Computed values

With PET-OMAD-S (machine-learned potential), we obtain for Sr3PtAl2InPb2 (space group Amm2) a volume of 26.0 Å³ per atom.
Calculations on FeCo₉Ni₂ intermetallic (space group P3m1) with PBEsol yield a volume of 10.4 Å³ per atom.
Calculations on SrCuSBr (space group P4/nmm) with PET-MAD-S 1.6+D3(BJ) (machine-learned potential) yield a volume of 22.7 Å³ per atom.
Calculations on Hf₃Co₂Pt₂Si₅ (hafnium cobalt platinum silicide) (space group Pmm2) with SevenNet-0 (machine-learned potential) yield a volume of 16.6 Å³ per atom.
Calculations on K₂HfCu₂S₄ (potassium hafnium copper sulfide) (space group C2/m) with PET-OMat-S (machine-learned potential) yield a volume of 20.8 Å³ per atom.
Calculations on SrMg₂Co₄Si₄ (strontium magnesium cobalt silicide) (space group I4̄2m) (external pressure of 5 GPa) with PET-OMat-S (machine-learned potential) yield a volume of 15.0 Å³ per atom.
With PBEsol, we obtain for Zn4InAlO7 (space group P63/mmc) (-1.6% uniaxial strain along [1-100]) a volume of 11.4 Å³ per atom.
Calculations on Sr₆FeCoC₈ (strontium iron cobalt carbide) (space group P1̄) with PBEsol yield a volume of 17.5 Å³ per atom.
Calculations on C4H4Cl2 (space group P-1) with rVV10 yield a volume of 12.9 Å³ per atom.
Calculations on SiS2 (space group P21/c) with r2SCAN+rVV10 yield a volume of 24.4 Å³ per atom. When SiS2 (I-42d) is measured, the volume is 21.34 Å³/atom (diffraction).
Calculations on GeSi7 (space group Cm) (+1.6% biaxial strain in the (010) plane) with r²SCAN yield a volume of 20.9 Å³ per atom.
With PBEsol, we obtain for W₂Mo₂CrN₅ (tungsten molybdenum chromium nitride) (space group P3m1) (external pressure of 10 GPa) a volume of 9.4 Å³ per atom.
Calculations on LaRuAuGa2 (space group P4/nmm) with PBEsol yield a volume of 19.5 Å³ per atom.
Calculations on Ta₃Ga₄ intermetallic (space group Immm) with PBEsol yield a volume of 15.9 Å³ per atom.
Calculations on InSn₂ intermetallic (space group I4/mmm) with PBEsol yield a volume of 26.3 Å³ per atom.
Calculations on yttrium chloride (space group Pmmn) with HSE06 yield a volume of 31.9 Å³ per atom. Measurements on YCl3 (C2/m) find a volume of 31.05 Å³/atom (diffraction).
With PBEsol, we obtain for Mn3Fe7Ni2Pd2 (space group P4mm) (remark: doubtful) a volume of 11.3 Å³ per atom.
Calculations on PtPd2NiGe4 (space group Pm) with PBEsol yield a volume of 15.3 Å³ per atom.
Calculations on Pd4AuCuSn2 (space group Pmmm) (-3% biaxial strain in the (001) plane) with HSE06 yield a volume of 15.9 Å³ per atom.
With PBEsol, we obtain for mercury(II) molybdate (space group P2/c) a volume of 12.9 Å³ per atom. In the lab, HgMoO4 (C2/c) shows a volume of 13.58 Å³/atom (diffraction).
With PBEsol, we obtain for Ba₃CaO₄ (barium calcium oxide) (space group Cmmm) a volume of 18.9 Å³ per atom.
Calculations on ScAl₃BN₅ (space group Cm) with HSE06 yield a volume of 10.1 Å³ per atom.
With PET-OMat-S (machine-learned potential), we obtain for La₄ZnCdAs₈ (lanthanum zinc cadmium arsenide) (space group I4̄2m) (uniaxial strain ε = +1.5% along [100]) a volume of 25.1 Å³ per atom.
Calculations on CeIrCoSi₂ (cerium iridium cobalt silicide) (space group I4̄m2) with PBEsol yield a volume of 15.6 Å³ per atom.
Calculations on Co2Ni3Pt3Al4 (space group Pm) with PBEsol yield a volume of 12.6 Å³ per atom.
Calculations on Y₆WO₁₂ (yttrium tungsten oxide) (space group R3̄) with r²SCAN yield a volume of 13.5 Å³ per atom. Experiment gives it a volume of 13.48 Å³/atom (diffraction).
With PBEsol, we obtain for Nb₂Mo₅ intermetallic (space group C2/m) a volume of 15.9 Å³ per atom.
With PBEsol, we obtain for NiAu₃In intermetallic (space group I4mm) (external pressure of 10 GPa) a volume of 15.5 Å³ per atom.
Calculations on MgCdSn4O6 (space group Pm) with MACE-MPA-0+D3(BJ) (machine-learned potential) yield a volume of 17.4 Å³ per atom.
Calculations on Pb₄CdS₄Te (space group I4/m) with MACE-MPA-0 (machine-learned potential) yield a volume of 27.8 Å³ per atom.
Calculations on BaNiO₂ (barium nickel oxide) (space group Cmcm) with rigid-ion Morse (force field) (remark: doubtful: it relaxed to a cell whose proportions differ from the given one's by over 8%) yield a volume of 17.2 Å³ per atom. As measured, it has a volume of 15.58 Å³/atom (diffraction).
Calculations on tetragonal Mo2B (space group I4/mcm) with SG4 yield a volume of 12.0 Å³ per atom. As measured, it has a volume of 12.15 Å³/atom (diffraction).